Ti2IrPtNi2Tl2 (P-4m2); SOGGA; volume per atom 15.3 Å³/atom
tetragonal BaMoO₄, +3% uniaxial strain along [100]; hybrid DFT (HSE06); volume per atom 17.0 Å³/atom [experimental value: unstrained BaMoO4 (I41/a): volume = 16.67 Å³/atom (298 K, diffraction)]
InBi (#87); DFT (r2SCAN); volume per atom 30.5 Å³/atom [experimental value: InBi (P4/nmm): volume = 29.88 Å³/atom (diffraction)]
As₄Te₃ (#166); DFT (r2SCAN); volume per atom 26.6 Å³/atom
Mg₂As₂O₇ (#2); MACE-MPA-0 (machine-learned potential); volume per atom 12.4 Å³/atom [experimental value: Mg2As2O7 (C2/m): volume = 11.77 Å³/atom (diffraction)]
MnFe₃Ni₁₂ (#123), +1% uniaxial strain along [110]; DFT-PBEsol; volume per atom 10.7 Å³/atom
C₁₈H₁₄O₂Se₂ (#2), -1.5% biaxial strain in the (001) plane; r²SCAN+D4; volume per atom 10.6 Å³/atom
Hf3TiSe8 (R-3m); r²SCAN+D3(BJ); volume per atom 24.9 Å³/atom